First-principles data

According to GFN1-xTB (tight binding), PtS2 in P-3m1 (+1% biaxial strain in the (0001) plane) has a volume per atom of 16.2 Å3/atom. In the lab, unstrained PtS2 (P-3m1) shows a volume of 18.26 Å³/atom (diffraction).
At the PBE level, NaCl-type aluminium antimonide shows a volume per atom of 23.8 Å3/atom. As measured, AlSb (F-43m) has a volume of 28.86 Å³/atom (diffraction).